DFT results

We ran SCAN+rVV10 on Si replacing Al (next to 2 As and 2 Sb) in InAl4As3Sb2 in C2 (1 of 12 replaced) and found that its calculated widest gap near the Fermi level is 1.306 eV and its calculated gap between filled and empty levels is 0.000 eV.
When the neutral F vacancy (site 1 of 2) in CsRb2BiF6 in R3 (40 atoms per supercell) is calculated with DFT-HSE06, the calculated widest gap near the Fermi level is 2.995 eV, the calculated gap between filled and empty levels is 1.837 eV, the net spin moment of the cell is 1 μB and the largest spin moment on one atom is 0.180 μB.
When Bi replacing Hf in RaSrHfSnO6 in F-43m (1 of 4 replaced) is calculated with PBEsol0, the calculated widest gap near the Fermi level is 2.767 eV, the calculated gap between filled and empty levels is 1.231 eV, the net spin moment of the cell is 0.999 μB and the largest spin moment on one atom is 0.240 μB.
When Si replacing O in pyrite-type stannic oxide in Pa-3 (1 of 16 replaced) is calculated with DFT-HSE06, the calculated widest gap near the Fermi level is 1.328 eV and the calculated gap between filled and empty levels is 1.103 eV. In the lab, undoped SnO2 (rutile, P42/mnm) shows a band gap of 3.8 eV (powder, UV-vis-NIR diffuse reflectance).
When the neutral Zn vacancy in MgCdZnO3 in P6_3mc (48 atoms per supercell) is calculated with DFT-HSE06 (remark: doubtful), the calculated widest gap near the Fermi level is 1.111 eV.
When Pb replacing Tl (site 1 of 2) in RbScTl2I6 in R3 (1 of 6 replaced) is calculated with DFT-HSE06, the calculated widest gap near the Fermi level is 2.517 eV, the calculated gap between filled and empty levels is 0.492 eV and the largest spin moment on one atom is 0.753 μB.
We ran DFT-HSE06 on NaBaGaF6 in P312 and found that its calculated widest gap near the Fermi level is 8.431 eV and its calculated gap between filled and empty levels is 8.431 eV.
When the neutral Li vacancy in Cs2Li2ThSe4 in C2/m (27 atoms per supercell) is calculated with DFT-HSE06, the calculated widest gap near the Fermi level is 2.440 eV, the calculated gap between filled and empty levels is 0.059 eV, the net spin moment of the cell is 1 μB and the largest spin moment on one atom is 0.227 μB.
When Cu replacing Mg in SrMg2F6 in P-31m (1 of 6 replaced) is calculated with DFT-PBEsol (remark: doubtful), the calculated widest gap near the Fermi level is 3.838 eV.
We ran DFT-HSE06 on a neutral H interstitial defect in NaSrLaBr6 in P3 (27 atoms per supercell) (remark: doubtful: two programs disagree under PBEsol) and found that its calculated widest gap near the Fermi level is 2.638 eV and its largest spin moment on one atom is 0.627 μB.
We ran DFT-HSE06 on S replacing Cl in LiAgCl2 in I-42d (1 of 16 replaced) and found that its calculated widest gap near the Fermi level is 2.266 eV, its calculated gap between filled and empty levels is 1.545 eV, its net spin moment of the cell is 1 μB and its largest spin moment on one atom is 0.465 μB.
When a neutral Ti-on-Mn antisite in TiMnO4 in P21/c (36-atom cell) is calculated with DD-RSH-CAM, the calculated widest gap near the Fermi level is 2.400 eV, the calculated gap between filled and empty levels is 2.400 eV, the net spin moment of the cell is 3 μB and the largest spin moment on one atom is 2.909 μB.
We ran r2SCAN+SOC on Te replacing P (site 4 of 4) in ordered In0.875Al0.125P in Fmm2 (12.5% Te substitution) and found that its calculated widest gap near the Fermi level is 0.948 eV and its calculated gap between filled and empty levels is 0.000 eV.
We ran GW (G₀W₀@r2SCAN) on CdI2-type nickel dioxide and found that its calculated widest gap near the Fermi level is 2.051 eV and its calculated gap between filled and empty levels is 2.051 eV.
We ran r2SCAN+D4 on Sb replacing As in ZrCuSiAs-type LaZnAsO in P4/nmm (12.5% Sb substitution) and found that its calculated widest gap near the Fermi level is 0.742 eV and its calculated gap between filled and empty levels is 0.742 eV. In the lab, undoped LaZnAsO (tetragonal ZrCuSiAs-type, P4/nmm) shows a band gap of 1.5 eV (quoted from earlier work).
When ZnS in Cm is calculated with DD-r2SCANH, the calculated widest gap near the Fermi level is 3.960 eV and the calculated gap between filled and empty levels is 3.960 eV. In the lab, ZnS (cubic, F-43m) shows a band gap of 3.68 eV (298 K).
When Be replacing N in AgNCO in P2_1/m (1 of 12 replaced) is calculated with LMBJ (remark: doubtful), the calculated widest gap near the Fermi level is 1.803 eV.
When N replacing O (next to 1 Si) in SnGeSi2O8 in P-4 (1 of 16 replaced) is calculated with DFT-HSE06 (remark: doubtful), the calculated widest gap near the Fermi level is 3.218 eV.
When As replacing S (next to 2 Hg and 2 Zn) in HgZn2S3 in Cm (1 of 15 replaced) is calculated with DFT-HSE06, the calculated widest gap near the Fermi level is 0.869 eV, the calculated gap between filled and empty levels is 0.715 eV, the net spin moment of the cell is 0.999 μB and the largest spin moment on one atom is 0.253 μB.
We ran SG4 on Ga replacing Al in Sc4InAlN6 in P2/m (1 of 4 replaced) and found that its calculated widest gap near the Fermi level is 0.797 eV and its calculated gap between filled and empty levels is 0.797 eV.
We ran DFT-HSE06 on Re substituting for Al (4-fold site) in Ca2Al2O5 in Ima2 (1 in 8) and found that its calculated widest gap near the Fermi level is 1.999 eV, its calculated gap between filled and empty levels is 1.999 eV and its net spin moment of the cell is 2 μB.
When the neutral Te vacancy (next to 4 Cd) in Mg2Cd2ZnTe5 in I-4m2 (50 atoms per supercell) is calculated with PBEsol+D3(BJ), the calculated widest gap near the Fermi level is 1.408 eV and the calculated gap between filled and empty levels is 1.408 eV.
When Sb substituting for Hg in Cu2HgSiS3Te in Cm (1 in 4) is calculated with DFT-PBEsol, the calculated widest gap near the Fermi level is 0.201 eV and the calculated gap between filled and empty levels is 0.000 eV.
When Tc replacing Ru in B20 ruthenium monosilicide (1 of 16 replaced) is calculated with DFT-r2SCAN, the calculated widest gap near the Fermi level is 0.219 eV and the calculated gap between filled and empty levels is 0.000 eV. Experimentally, undoped RuSi (P213) has a band gap of 0.31 eV (activated resistivity).
We ran DFT-r2SCAN on Mg4Si4SeO11 in P1 (middle pair) (remark: doubtful: the cells may differ in a second way, such as a distortion that only some of them made, so their differences needn't come from the stated change) and found that its calculated widest gap near the Fermi level is 3.256 eV.
When P replacing S in a sheet of MoSSe (1 of 12 replaced) is calculated with r2SCAN+D3(BJ)-ATM, the calculated widest gap near the Fermi level is 1.069 eV and the calculated gap between filled and empty levels is 0.370 eV.
When Br substituting for At (site 1 of 4) in CdAt3 in C2 (1 in 24) is calculated with HISS, the calculated widest gap near the Fermi level is 2.610 eV and the calculated gap between filled and empty levels is 2.610 eV.
We ran vdW-DF on the neutral Ag vacancy in KAgCl3 in C2/c (30 atoms per supercell) and found that its calculated widest gap near the Fermi level is 3.525 eV and its calculated gap between filled and empty levels is 0.000 eV.
We ran DD-r2SCANH on Ba3WO6 (tribarium tungstate) in C2/m and found that its calculated widest gap near the Fermi level is 4.954 eV and its calculated gap between filled and empty levels is 4.954 eV.
We ran r2SCAN+rVV10 on 1T-HfSe2 in P-3m1 and found that its calculated widest gap near the Fermi level is 0.800 eV and its calculated gap between filled and empty levels is 0.800 eV. Experimentally, it has a band gap of 1.1 eV.
When a neutral Si-on-Hf antisite in HfGeSi2O8 in Immm (48-atom cell) is calculated with r2SCAN+rVV10, the calculated widest gap near the Fermi level is 3.240 eV and the calculated gap between filled and empty levels is 3.240 eV.
We ran DD-RSH-CAM on Bi replacing Sb in SbSe2 in C2/m (1 of 12 replaced) and found that its calculated widest gap near the Fermi level is 1.127 eV and its calculated gap between filled and empty levels is 1.127 eV.